First-principles data

formula & space group & experiment & method & result \\
\hline
C36 HfZn$_{2}$ & No. 194 & HfZn2 (Fd-3m): volume = 16.34 Å³/atom (diffraction) & r2SCAN & volume 16.1 Å³/atom \\
HfTiN & P3m1 & - & r2SCAN & states at the Fermi level 0.84 per eV per atom \\